Calculated properties

We ran r2SCAN with spin-orbit coupling, by independent particles and with the shift to HSE06's gap, where absorption reaches 1 per μm on rock-salt BaS (Fm-3m) (on the r2SCAN+rVV10 structure) (remark: by direct transitions alone, 0.10 eV above the indirect gap) and found that its calculated optical band gap is 3.17 eV. Measurements on it find a band gap of 3.81 eV (NaCl structure, 2 K, indirect, X-Gamma).
We ran r2SCAN with independent particles and HSE06's gap, where absorption reaches 1 per μm on beryllium telluride (F-43m) (on the r2SCAN structure) (remark: by direct transitions alone, 1.79 eV above the indirect gap) and found that its calculated optical band gap is 4.48 eV. In experiments on it, the band gap is 2.8 eV.
We ran r2SCAN with independent particles and HSE06's gap, where absorption reaches 1 per μm on filled skutterudite CeFe4P12 (on the r2SCAN structure) (remark: by direct transitions alone, 0.35 eV above the indirect gap) and found that its calculated optical band gap is 1.51 eV. Experiment gives it an optical gap of 0.23 eV (filled skutterudite, optical).
We ran r2SCAN with independent particles and HSE06's gap, where absorption reaches 1 per μm on cubic double perovskite barium zinc tungstate (on the r2SCAN structure) (remark: by direct transitions alone, 0.25 eV above the indirect gap) and found that its calculated optical band gap is 4.76 eV.
When KAg2SbS3 (P-1) (on the r2SCAN structure) is calculated with r2SCAN with independent particles and HSE06's gap, where absorption reaches 1 per μm, the calculated optical band gap is 2.74 eV.
We ran r2SCAN with independent particles and HSE06's gap, where absorption reaches 1 per μm on PbVO2(SeO3)F (Pbca) (on the r2SCAN structure) and found that its calculated optical band gap is 4.09 eV. Measurements on PbVO2(SeO3)F (orthorhombic) find a band gap of 2.69 eV.
When cubic boron nitride (on the r2SCAN structure) is calculated with r2SCAN with independent particles and HSE06's gap, where absorption reaches 1 per μm (remark: by direct transitions alone, 4.80 eV above the indirect gap), the calculated optical band gap is 10.59 eV. In experiments on BN (F-43m), the band gap is 6.36 eV (zincblende, 298 K).
When CsCl-type thallous bromide (Pm-3m) (on the r2SCAN+rVV10 structure) is calculated with r2SCAN with spin-orbit coupling, by independent particles and with the shift to HSE06's gap, where absorption reaches 1 per μm (remark: by direct transitions alone, 0.57 eV above the indirect gap), the calculated optical band gap is 2.27 eV. Measurements on TlBr (Pm-3m) find a band gap of 2.68 eV (cubic, 298 K).
We ran G0W0 and the Bethe-Salpeter equation, for the lowest exciton, which may be dark or indirect on rock-salt rubidium fluoride (Fm-3m) (on the r2SCAN structure) (remark: estimated for the indirect exciton, with the direct one at 8.57 eV) and found that its calculated optical band gap is 8.47 eV. Experimentally, RbF (Fm-3m) has a band gap of 10.3 eV (rock salt, mostly low-temperature values).
When α-BiB3O6 (C2) (on the r2SCAN structure) is calculated with r2SCAN with spin-orbit coupling, by independent particles and with the shift to HSE06's gap, where absorption reaches 1 per μm (remark: by direct transitions alone, 0.28 eV above the indirect gap), the calculated optical band gap is 5.15 eV. Measurements on it find a band gap of 4.55 eV (single crystal).
When trigonal Te (P3121) (on the r2SCAN+rVV10 structure) is calculated with G0W0 and the Wannier-Mott model, for the lowest exciton, which may be dark or indirect (remark: with the binding by the Wannier–Mott model), the calculated optical band gap is 0.51 eV. In the lab, Te (P3121) shows a band gap of 0.34 eV (300 K).
When tetrapotassium hexaniobate (Pna21) (on the r2SCAN structure) is calculated with G0W0 and the Bethe-Salpeter equation, for the lowest exciton, which may be dark or indirect, the calculated optical band gap is 3.74 eV. In experiments on it, the band gap is 3.3 eV (approximate value).
We ran r2SCAN with independent particles and HSE06's gap, where absorption reaches 1 per μm on BaV2O6·H2O (P212121) (on the r2SCAN structure) and found that its calculated optical band gap is 4.77 eV.
When Na2Ga2GeS6 (Fdd2) (on the r2SCAN structure) is calculated with r2SCAN with independent particles and HSE06's gap, where absorption reaches 1 per μm, the calculated optical band gap is 4.02 eV. When it is measured, the band gap is 3.29 eV (orthorhombic).
When zinc-blende CdTe (F-43m) (on the r2SCAN+rVV10 structure) is calculated with r2SCAN with spin-orbit coupling, by independent particles and with the shift to HSE06's gap, where absorption reaches 1 per μm, the calculated optical band gap is 1.38 eV. Measurements on CdTe (F-43m) find a band gap of 1.5 eV (zinc blende).
We ran r2SCAN with independent particles and HSE06's gap, where absorption reaches 1 per μm on gahnite (zinc aluminate) (on the r2SCAN structure) and found that its calculated optical band gap is 6.00 eV.
We ran r2SCAN with independent particles and HSE06's gap, where absorption reaches 1 per μm on Na2CdGe2S6 (Cc) (on the r2SCAN structure) and found that its calculated optical band gap is 3.57 eV.
We ran G0W0 and the Bethe-Salpeter equation, for the lowest exciton, which may be dark or indirect on Cs2PdSe8 (I41/acd) (on the r2SCAN+rVV10 structure) and found that its calculated optical band gap is 1.93 eV.
When KAg2PS4 (I-42m) (on the r2SCAN structure) is calculated with G0W0 and the Bethe-Salpeter equation, for the lowest exciton, which may be dark or indirect (remark: estimated for the indirect exciton, with the direct one at 2.99 eV), the calculated optical band gap is 2.26 eV. Measurements on KAg2PS4 (I-42m) find an optical gap of 2.92 eV (at an unstated temperature, from a Tauc plot).
We ran G0W0 and the Wannier-Mott model, for the lowest exciton, which may be dark or indirect on tetraboron carbide (Cm) (on the r2SCAN structure) (remark: estimated for the indirect exciton, with the direct one at 4.27 eV, and with the binding by the Wannier–Mott model) and found that its calculated optical band gap is 3.92 eV. Experiment gives B4C (icosahedral, R-3m) a band gap of 2.0 eV.
We ran G0W0 and the Bethe-Salpeter equation, for the lowest exciton, which may be dark or indirect on calcium metaniobate (Pbcn) (on the r2SCAN structure) and found that its calculated optical band gap is 4.62 eV.
When Zn3P2S8 (P-4n2) (on the r2SCAN structure) is calculated with r2SCAN with independent particles and HSE06's gap, where absorption reaches 1 per μm, the calculated optical band gap is 3.90 eV. In the lab, Zn3P2S8 (P-4n2) shows a band gap of 3.12 eV (optical).
When zinc-blende InSb (F-43m) (on the r2SCAN+rVV10 structure) is calculated with G0W0 and the Wannier-Mott model, for the lowest exciton, which may be dark or indirect (remark: with the binding by the Wannier–Mott model), the calculated optical band gap is 0.25 eV. In the lab, it shows a band gap of 0.23 eV (zinc blende, literature experimental data extrapolated to 0 K).
When antifluorite dipotassium telluride (on the r2SCAN+rVV10 structure) is calculated with G0W0 and the Bethe-Salpeter equation, for the lowest exciton, which may be dark or indirect, the calculated optical band gap is 3.52 eV.